Calculated properties

Crystal  Symmetry  System  Method  Calculated electronic band gap [eV]  experimental value
3C-SiC  -  start: r²SCAN  GW (G0W0@r²SCAN)  2.57  band gap 2.36 eV (3C, approximate)
orthorhombic Lu7Fe2Te2  No. 44  spin polarization neglected  r2SCAN meta-GGA  0.00  -
orthorhombic CaTiO3  No. 38  -  HSE06 hybrid DFT  3.59  CaTiO3 (perovskite, Pnma): band gap 3.56 eV
tetragonal Sr3Ga2O6  No. 139  -  an optimally tuned hybrid with spin-orbit coupling  3.80  -
monoclinic Cu2GaAlTe4  No. 5  -  an optimally tuned hybrid with spin-orbit coupling  1.81  Cu2GaAlTe4 (alloy, I-42d): band gap 1.45 eV (nanostructure)
monoclinic RbO3  No. 4  -  HSE06 hybrid DFT  3.03  -
monoclinic CdAu2SnTe2Se2  No. 5  -  HSE06 hybrid DFT  1.70  -
orthorhombic MnGaGe  No. 71  -  HSE06 hybrid DFT  0.00  -
SrYPd2  P4/mmm  -  r²SCAN+rVV10  0.00  -
orthorhombic Ba3Au3Zn2  No. 63  -  DFT (PBEsol)  0.00  -
InSiS3  R-3  -  HSE06 hybrid DFT  2.21  -
cubic Cs16TeF15  No. 225  -  HSE06 hybrid DFT  0.00  -
α-TiNI  -  -  HSE06 hybrid DFT  0.54  -
orthorhombic NbNiAs  No. 62  -  DFT (PBEsol)  0.00  -
triclinic Ba16MoTe7O40  No. 2  -  r²SCANh  3.78  -
orthorhombic SrAl2SiO3N2  No. 19  -  DD-r²SCANH with spin-orbit coupling  6.77  -
triclinic PdSc16W15N48  No. 1  -  HSE06 hybrid DFT  1.56  -
hexagonal BaPd3Ga2  No. 191  -  r2SCAN meta-GGA  0.00  -
monoclinic CsHf2Br9  No. 13  -  GW (G0W0@r²SCAN)  5.39  -
Sr3SbBO3  P63/mmc  -  HSE06 hybrid DFT  2.95  -
hexagonal ZnWN2  No. 194  -  HSE06 hybrid DFT  0.96  -
monoclinic BiScO4  No. 13  -  HSEsol  2.89  -
rock-salt InN  Fm-3m  -  r²SCAN+rVV10  0.47  InN (P63mc): band gap 0.7 eV (photoluminescence)
rhombohedral PbHgO2  No. 166  -  vdW-DF-cx  1.10  -
orthorhombic Ag2GeTe2S  No. 36  -  HSE06 hybrid DFT  0.68  -
orthorhombic YAsTe  No. 62  -  HSE06 hybrid DFT  0.57  -
rhombohedral CsMo6Te7  No. 148  -  r2SCAN meta-GGA  0.00  -
tetragonal CuBe2GaS4  No. 82  -  HSE06 hybrid DFT  3.40  -
KLaSe2  R-3m  start: r²SCAN  GW (G0W0@r²SCAN)  3.64  -
BaYCuSe3  Cmcm  -  HSE06 hybrid DFT  1.77  -
monoclinic PbMn24Si7O32F16  No. 8  -  r²SCAN+U  1.36  -
monoclinic Cs3HTe2  No. 14  -  HSE06 hybrid DFT  2.67  -